DFT results

antiperovskite Fe3RhN, +1% (001) biaxial strain, out-of-plane dimension fixed / r2SCAN meta-GGA / net spin moment 1.93 μB per atom [experimental value: unstrained Fe3RhN (Pm-3m): saturation moment per atom 1.66 μB (powder, saturation magnetisation)]
monoclinic IrCo2Pt (C2/m), +1% (001) biaxial strain / DFT (PBE) / net spin moment 1.10 μB per atom
Sr2Fe2O5 (P4/mmm) / rVV10 / net spin moment 0.78 μB per atom
monoclinic PtNi3 (C2/m), ε_[001] = +1%, uniaxial / DFT (PBEsol) / net spin moment 0.59 μB per atom [experimental value: unstrained Ni0.75Pt0.25 (alloy): saturation moment per atom 0.44 μB]
orthorhombic Ni2Te2O9 (Fdd2) / PBE+U / net spin moment 0.15 μB per atom
CaMnAsBi (I4/mmm) / DFT (PBEsol) / net spin moment 0.00 μB per atom
Ca2FeO3Cl, two-dimensional crystal / DFT (PBE) / net spin moment 0.60 μB per atom
K2Mn3Si5O14 (P-1) / r2SCAN meta-GGA / net spin moment 0.21 μB per atom
orthorhombic VNbO4 (Cmmm), collinear AFM, moments changing sign from one (110) plane to the next / r2SCAN meta-GGA / net spin moment 0.00 μB per atom
orthorhombic Cr2OSBr2 (Pmm2) / r2SCAN+rVV10 / net spin moment 1.00 μB per atom
orthorhombic CsGdGeSe4 (P2_12_12_1) / PBE+U / net spin moment 1.00 μB per atom
tetragonal ordered Sr0.5Ca0.5RuO3 (I-42m), 8 GPa / DFT (PBEsol) / net spin moment 0.28 μB per atom